First-principles data

formula	symmetry	case	functional	remark	result	expt.
Al4Sb3P	P-43m	-1% biaxial strain in the (001) plane	PBEsol	-	energy relative to the unstrained cell 1.571 meV/atom; mean in-plane stress, positive in tension -0.925 GPa	-
PtNiAl2	Pmn21	-1.5% uniaxial strain along [010]	PET-MAD-S 1.6 (machine-learned potential)	-	energy relative to the unstrained cell 1.090 meV/atom; uniaxial stress, positive in tension -1.746 GPa	-
B1 C2 N1	P222₁, no. 17	-0.8% biaxial strain in the (010) plane	PBEsol	-	energy relative to the unstrained cell 2.457 meV/atom; mean in-plane stress, positive in tension -8.089 GPa	-
Pb1 S1 Se1 Te2 Zn3	Cm, no. 8	-	PBE	-	density 5.656 g/cm³; mean distance to the nearest neighbour 2.535 Å; lattice constant a 9.517 Å; lattice constant b 8.300 Å; lattice constant c 5.722 Å; β of the conventional cell 91.26 °	-
S1 Te1 W1	P6₃mc, no. 186	-	PBE+D3(BJ)	-	calculated smallest direct gap 1.476 eV	-
LaCu2	P6/mmm	-	PW91	-	density of states within about 0.2 eV of the Fermi level 0.658 states/eV per atom; mean Fermi velocity 5.152 10⁵ m/s	-
As1 Ge2 Sb1 Te5	P3m1, no. 156	-	HSE06@PBE	doubtful: the step to a band edge, which was taken from another method's bands, may not hold here	calculated smallest direct gap 0.452 eV	-
Au5 Pt6 Zn1	P6̄m2, no. 187	+0.8% biaxial strain in the (10-10) plane	PET-MAD-S 1.6 (machine-learned potential)	-	volume 16.3 Å³ per atom	-
zincblende InSb	F4̄3m, no. 216	-	optB88-vdW	doubtful	shear modulus (Hill average) 18.55 GPa; Young's modulus (Hill average) 47.89 GPa; elastic constant C11 54.66 GPa; elastic constant C12 29.91 GPa; elastic constant C44 24.34 GPa; Poisson's ratio (Hill average) 0.291	shear modulus = 24.2 GPa (zincblende, isotropic polycrystal average), Young's modulus = 61.9 GPa (zincblende, isotropic polycrystal average), C11 = 66.69 GPa (zincblende), C12 = 36.7 GPa (zincblende, 298 K), C44 = 30.2 GPa (cubic, single crystal, 298 K), Poisson's ratio = 0.27 (sphalerite)
rock-salt SrSe	Fm-3m	-	r²SCAN	-	lattice constant a 6.277 Å; density 4.473 g/cm³; mean distance to the nearest neighbour 3.139 Å; shortest distance from Sr to its first shell of neighbours 3.139 Å; longest distance from Sr to its first shell of neighbours 3.139 Å	a = 6.243 Å (NaCl type, 298 K), density = 4.54 g/cm³
Eu1 N2 Sn1	P3m1, no. 156	+0.8% biaxial strain in the (0001) plane	PBE	doubtful: the average over energy may be far from the value at the Fermi level itself, and can even change the other way	density of states within about 0.2 eV of the Fermi level 1.104 states/eV per atom	-
CsCl-type HfOs	-	-2% biaxial strain in the (111) plane	PBE	-	lattice constant a 3.232 Å; density 18.15 g/cm³; mean distance to the nearest neighbour 2.774 Å; shortest distance from Os to its first shell of neighbours 2.774 Å; longest distance from Os to its first shell of neighbours 2.871 Å; strain normal to the (111) plane 1.875 %	unstrained HfOs (Pm-3m): a = 3.239 Å (diffraction)